[r2SCAN meta-GGA] CaZn₂WAs₄ (I-42m, tetragonal): computed band gap = 0.00 eV
[HSE06 hybrid DFT] PbSi₆C₂Ge₅ (R3m, rhombohedral): computed band gap = 0.00 eV
[HSE12s+SOC] WNbGe₂Si₂ (Cm, monoclinic): computed band gap = 0.00 eV
[GGA-PBEsol] CaYIr4 (F-43m), +3% biaxial strain in the (001) plane, other dimensions held: computed band gap = 0.00 eV
[HSE06 hybrid DFT] GeS₂ (I-42d, tetragonal), +3% biaxial strain in the (001) plane, other dimensions held: computed band gap = 3.81 eV [measured: unstrained GeS2 (amorphous): optical gap = 3.07 eV (298 K, Tauc gap)]
[HSE06 hybrid DFT] GdScO3 (Pnma), +3% uniaxial strain along [100], other dimensions held: computed band gap = 5.98 eV
[DFT-LDA] MgAs₂O₆ (P-31m, trigonal), -1.6% uniaxial strain along [11-20]: computed band gap = 3.53 eV
[HSE06 hybrid DFT] Sn₃PtS₇Te (R3m, rhombohedral): computed band gap = 1.09 eV
[r2SCAN meta-GGA] Rb₂CaThO₄ (P2/m, monoclinic), +1.2% biaxial strain in the (010) plane: computed band gap = 3.68 eV
[r2SCAN meta-GGA] SrZn₂ (Cmmm, orthorhombic): computed band gap = 0.00 eV
[HSE06 hybrid DFT] chalcopyrite MgGeP₂, +1.5% shear strain between [100] and [001]: computed band gap = 2.09 eV [measured: unstrained MgGeP2 (sphalerite, F-43m): band gap = 2.0 eV]
[r2SCAN+D3(BJ)] NaAlP2S6 (C2): computed band gap = 3.12 eV
[GGA-PBEsol] ScAuGe (P6₃mc, hexagonal), +1% uniaxial strain along [11-20]: computed band gap = 0.00 eV
[GLLB-SC] GaAl2N3 (P3m1): computed band gap = 4.83 eV [measured: GaAl2N3 (alloy, P63mc): band gap = 4.87 eV (film, optical transmittance and reflectance)]
[r2SCAN meta-GGA] Nb₂Cu₃ (Immm, orthorhombic): computed band gap = 0.00 eV
[HISS] Cl (Cmce), at 2 GPa: computed band gap = 5.03 eV
[HSE06 hybrid DFT] MgScAlS4 (Imma): computed band gap = 2.09 eV
[r2SCAN meta-GGA] FePtNi₂N (P4/mmm, tetragonal) (remark: not the ground state): computed band gap = 0.00 eV
[HSE06 hybrid DFT] RbK2LaCl6 (R3): computed band gap = 6.71 eV
[TASK] ordered Mg₀.₅Zn₀.₅O (R3m, rhombohedral), -0.5% biaxial strain in the (0001) plane: computed band gap = 2.98 eV [measured: Mg0.5Zn0.5O (alloy): band gap = 4.5 eV (film, metastable solid solution)]
[HISS] RhPt₅ (P2/m, monoclinic): computed band gap = 0.00 eV
[HISS] Mg3Zn2Se5 (I-4m2), +2% uniaxial strain along [110]: computed band gap = 3.38 eV
[DFT-LDA] SiH₃Cl (Pmn2₁, orthorhombic): computed band gap = 4.07 eV
[HSE06 hybrid DFT] Mg2AgGaTe4 (I-42m), +3% uniaxial strain along [001]: computed band gap = 2.12 eV
[HSE06 hybrid DFT] LaZnPO (R-3m, rhombohedral), -4.5% uniaxial strain along [11-20]: computed band gap = 1.70 eV [measured: unstrained LaZnPO (P4/nmm): band gap = 1.5 eV (approximate)]
[B3LYP] lonsdaleite Ge, -1.5% uniaxial strain along [1-100]: computed band gap = 0.88 eV
[DFT-LDA] ordered Ga₀.₅Al₀.₅BN₂ (Pm, monoclinic), +1.5% biaxial strain in the (010) plane: computed band gap = 3.54 eV
[LDA (VWN)] TaBSe (R-3m, rhombohedral): computed band gap = 0.00 eV
[r2SCAN+D3(BJ)] CuTe₂ (Pnnm, orthorhombic): computed band gap = 0.00 eV [measured: CuTe2 (Pa-3): band gap = 0 eV (a metal, no gap)]
[TASK] ordered Mg₀.₇₅Cd₀.₂₅O (R-3m, rhombohedral): computed band gap = 3.75 eV
[HSE06 hybrid DFT] AgF₃ (P6₃22, hexagonal), on the lattice of CuF3: computed band gap = 0.00 eV
[GW (G0W0@HSE06)] B1 YN, -3% uniaxial strain along [001]: computed band gap = 0.91 eV [measured: unstrained YN (Fm-3m): band gap = 1.5 eV]